Computed values

Compound  Symmetry  Method  Result  experiment
RhPt  R-3m  r2SCAN meta-GGA  net magnetic moment μ 0.00 μ_B/atom  -
LaCr₄Am₃O₁₂  Pm  r²SCAN+U  electron band mass 6.40 m₀  -
CaTa2O6  P-31m  r2SCAN meta-GGA  bulk modulus B0 115 GPa  -
La₂CuRhO₆  P-1  r²SCAN+U  nearest-neighbour bond length d(Rh–O) 1.97 Å; nearest-neighbour bond length d(Cu–O) 1.98 Å; nearest-neighbour bond length d(La–O) 2.37 Å  -
CaCuIn  P-62m  r2SCAN meta-GGA  density of states at the Fermi energy 0.53 per eV per atom  -
Mo₃MnB₄  Pmm2  r2SCAN meta-GGA  heat of formation -0.50 eV atom⁻¹  -
Nowotny–Juza lithium zinc arsenide  -  r2SCAN meta-GGA  elastic constant C11 115 GPa; elastic constant C12 34.1 GPa; elastic constant C44 51.7 GPa  -
niobium metal  P-1  r2SCAN meta-GGA  Drude plasma energy ħΩ_p 2.55 eV; root-mean-square Fermi velocity 2.08 ×10⁵ m/s; λ × ρ0 17.0 ×10⁻¹⁶ Ω m²; minimum plasma frequency 2.34 eV; ωp,max 2.82 eV; best-axis ρλ 14.8 ×10⁻¹⁶ Ω m²  Nb (Im-3m): plasma energy = 7.21 eV (from infrared Drude fit, optical), product of resistivity and mean free path = 3.72 10⁻¹⁶ Ω m² (the material constant of Mayadas et al.)
CsKCo2Br6  C2/c  r²SCAN+U+rVV10  mean-field critical temperature 45 K; Weiss temperature θW -48 K; spin-wave bandwidth 7.8 meV; maximum spin-wave velocity 3.7 km/s; minimum spin-wave velocity 0.07 km/s  -
NdPdSn  Pnma  r2SCAN meta-GGA  Drude plasma energy ħΩ_p 3.31 eV; root-mean-square Fermi velocity 3.98 ×10⁵ m/s; λ × ρ0 19.4 ×10⁻¹⁶ Ω m²; minimum plasma frequency 2.94 eV; ωp,max 3.83 eV; best-axis ρλ 13.5 ×10⁻¹⁶ Ω m²  -
VCr₄Al  P4/mmm  r2SCAN meta-GGA  magnitude of e²qQ/h at the Al site 1.61 MHz; highest NQR transition frequency for Al 0.484 MHz  -
Ce₂N₂Te  I4/mmm  r2SCAN meta-GGA  electron band mass 13.00 m₀  -